Simulation summary

Within DFT-PBEsol, ScGaAl (Pmma) is found to have a θD from elastic constants of 482.5 K.

Within SG4, FrScS2 (P6_3/mmc) is found to have a θD from elastic constants of 266.6 K.

Co2WSi3 (P-4m2) was studied in DFT-HSE06, where its θD from elastic constants equals 531.7 K.

Hf2SnN (R-3m) was studied in DFT-PBEsol, where its θD from elastic constants equals 258.9 K.

BaMoO4 (Cmcm) was studied in DFT-PBEsol, where its θD from elastic constants equals 221.2 K. In experiments on BaMoO4 (I41/a), the Debye temperature is 295 K (calorimetric, relaxation calorimetry at very low temperatures).

YAgS2 (P-42_1m) was studied in DFT-PBEsol, where its θD from elastic constants equals 304.3 K.

Ga3AlBSb5 (Imm2) was studied in DFT-PBEsol, where its θD from elastic constants equals 273.6 K.

CsZnP (P6_3/mmc) was studied in DFT-PBEsol, where its θD from elastic constants equals 260.8 K.

FrBe2BO3F2 (R32) was studied in BEEF-vdW, where its θD from elastic constants equals 381.0 K.

NaAcPH (P4/nmm) was studied in DFT-PBEsol, where its θD from elastic constants equals 264.1 K.

VHf2WC4 (Pmmm) was studied in DFT-PBEsol, where its θD from elastic constants equals 601.8 K.

MnCo2In (Fm-3m) was studied in DFT-PBEsol, where its θD from elastic constants equals 392.9 K.